First-principles data

Experimentally, SnS (Pnma) has a = 11.2, b = 3.987, c = 4.334 Å (diffraction, on the paper's own axes). rVV10 gives alpha-SnS [Pnma] a lattice constant a of 11.53 Å, a lattice constant b of 4.066 Å and a lattice constant c of 4.431 Å.
GGA-PBE predicts that a vanadium dopant on a tungsten site (site 1 of 2) in SrCaW₂O₈ [I4̄, tetragonal] (substitution level 1/4) has a lattice constant a of 5.383 Å, a lattice constant c of 11.85 Å, a mean distance from the doped site to its 4 nearest neighbours of 1.735 Å and a change in volume per atom of -0.855 %.
LDA gives a zinc dopant on a lithium site in ilmenite-type LiAsO₃ (dopant: Zn, 25%) a lattice constant a of 4.914 Å, a lattice constant c of 13.89 Å, a mean distance from the doped site to its 3 nearest neighbours of 2.010 Å and a change in volume per atom of 4.672 %.
GGA-PBE predicts that BaCaMg₂Zn₂ [Amm2, orthorhombic] has a lattice constant a of 9.709 Å, a lattice constant b of 6.240 Å, a lattice constant c of 10.54 Å, a density of 3.711 g/cm³, a mean distance to the nearest neighbour of 3.080 Å and a mean distance from Mg to its 12 nearest neighbours of 3.314 Å.